At the DFT-PBEsol level, cubic Sc2Hf2O7 (scandium hafnium oxide) in No. 227 (remark: doubtful: two programs disagree under PBEsol) shows a theoretical band gap of 1.97 eV.

At the optB86b-vdW level, Co3Pt in Pm-3m shows a theoretical band gap of 0.00 eV.

According to DFT-r2SCAN, trigonal NbW3Ti2C3 (niobium tungsten titanium carbide) in No. 156 (at the lattice parameters of NbW3Mo2C3) has a theoretical band gap of 0.00 eV.

According to AM05, zirconium carbosulfide MAX phase in No. 194 (+3% biaxial strain parallel to (10-10), zero out-of-plane strain) has a theoretical band gap of 0.00 eV. Experimentally, unstrained Zr2CS (211 MAX phase, hexagonal, P63/mmc) has a band gap of 0 eV (metallic, no gap).

At the DFT (LDA) level, hexagonal Co2Mn3O8 (cobalt manganese oxide) in No. 186 (remark: not the ground state) shows a theoretical band gap of 0.00 eV.

At the DFT-HSE06 level, cubic TlZnF3 (thallium zinc fluoride) in No. 221 shows a theoretical band gap of 5.08 eV.

According to PBEsol+DMFT, PtNb2S4Se2 in C2/m has a theoretical band gap of 0.00 eV.

According to DFT-HSE06, tetragonal HgPbS2 (mercury lead sulfide) in No. 115 has a theoretical band gap of 1.21 eV.

At the DD-r²SCANH level, Si2C3 in I-4m2 shows a theoretical band gap of 2.38 eV.

According to DFT-PBEsol, ZrSi2CGe2 in Imm2 (-3% biaxial strain in the (100) plane) has a theoretical band gap of 0.00 eV.

At the HISS level, trigonal Hf4CN3 in No. 164 (at the lattice parameters of Nb4CN3) shows a theoretical band gap of 0.00 eV.

At the DFT-r2SCAN level, triclinic ordered Pb2Cd0.5Hg0.5S2Se in No. 1 shows a theoretical band gap of 0.75 eV.

According to DFT-HSE06, RaMg2SeS2 in Immm has a theoretical band gap of 2.93 eV.

At the HLE17 level, tetragonal CuGaSnTe4 (copper gallium tin telluride) in No. 82 shows a theoretical band gap of 0.62 eV.

According to DFT-HSE06, ZnInGaTeS3 in P1 has a theoretical band gap of 2.22 eV.

According to DFT-HSE06, rhombohedral Mg3ScGaO6 (magnesium scandium gallium oxide) in No. 160 has a theoretical band gap of 4.40 eV.

According to optB86b-vdW+SOC, Ni6GeSi2 in P-62m has a theoretical band gap of 0.00 eV.

According to DFT-HSE06, orthorhombic ordered SrNiSi2.5Ge0.5 in No. 38 has a theoretical band gap of 0.00 eV.

According to DFT-r2SCAN, triclinic ordered Si0.5Ge0.5Se2O6 in No. 2 has a theoretical band gap of 5.05 eV.

At the DFT-HSE06 level, rhombohedral ordered PbZn2S2.5Se0.5 in No. 160 shows a theoretical band gap of 1.26 eV.

At the DFT-HSE06 level, tetragonal magnesium sulphate in No. 82 shows a theoretical band gap of 7.44 eV.

At the HSEsol level, trigonal Ta2WSiC4 in No. 156 (+1.6% biaxial strain parallel to (0001), zero out-of-plane strain) shows a theoretical band gap of 0.00 eV.

At the DFT-HSE06 level, triclinic AlPS2Se2 in No. 1 shows a theoretical band gap of 2.86 eV.

At the AM05 level, BaAl2Se4 in I422 shows a theoretical band gap of 3.36 eV.